compound	symmetry	system	functional	remark	result	expt.
Cs4Co2Al2O9	P-3, #147	-	r2SCAN+U	-	maximum local moment m_max 2.97 μB; magnetic polarization J 0.00 T; ferromagnetic stabilization energy relative to the lowest competing magnetic order -8 meV per magnetic atom	-
NaW2O6	P4/mmm, #123	compare: elements	LDA	-	volume V calculated within the local density approximation (LDA) 12.27 Å3/atom; formation energy in the local density approximation -2.495 eV/atom	-
HgMo6S8	P-1	-	r2SCAN	-	magnetization M 0.00 Bohr magnetons per atom	-
PrFe4Si2	Cmmm, #65	-	PBE	4f moments left out	maximum local moment m_max 1.66 μB; magnetic polarization J 0.00 T; spin polarization ratio at the Fermi energy (absolute value) 0.0 %; ferromagnetic stabilization energy relative to the lowest competing magnetic order -14 meV per magnetic atom	-
KNaTa2O6	I4/mmm, #139	-	r2SCAN	-	V/N 12.5 Å3/atom	-
SrVF6	Fm-3m, #225	-	r2SCAN+U	-	formation enthalpy -3.49 eV/atom	-
BiF5	P4bm, #100	-	r2SCAN+D4	-	V/N 15.4 Å3/atom	BiF5 (I4/m): volume = 15.26 Å³/atom (diffraction)
GdBrCl	P6_3mc, #186	-	r2SCAN+rVV10	-	magnetization M 0.00 Bohr magnetons per atom	-
Bi2WO6	Aea2, #41	-	r2SCAN+U	-	V/N 13.9 Å3/atom	Bi2WO6 (Pca21): volume = 13.53 Å³/atom (296 K, diffraction)
MgPd3O4	P-43n	-	r2SCAN	-	formation enthalpy -1.12 eV/atom	-
La4Pt3	I-43d, #220	-	PBE	-	mass per unit volume 9.79 g/cm^3; energy above the convex hull of competing phases 7 meV per atom; atomization energy per atom 5.81 eV/atom; DOS(E_F) 1.13 per eV per atom	-
MnFeSb	F-43m, #216	-	r2SCAN	-	mass per unit volume 7.11 g/cm^3; atomization energy per atom 3.47 eV/atom; DOS(E_F) 0.421 per eV per atom	-
Li4HgAs2	C2/m, #12	-	r2SCAN	-	magnetization M 0.00 Bohr magnetons per atom	-
NaMnGe	P4/nmm, #129	-	r2SCAN	-	formation enthalpy -0.18 eV/atom	-
CrReB	Cmc21	-	r2SCAN	-	V/N 10.4 Å3/atom	-
ZnS	Pm-3n, #223	-	r2SCANh	-	calculated minimum direct band gap 3.21 eV; mass per unit volume 3.32 g/cm^3; energy above the convex hull of competing phases 147 meV per atom	ZnS (hexagonal, P63mc): density = 4.087 g/cm³ (298 K); ZnS (β, F-43m): band gap = 3.6 eV (0 K)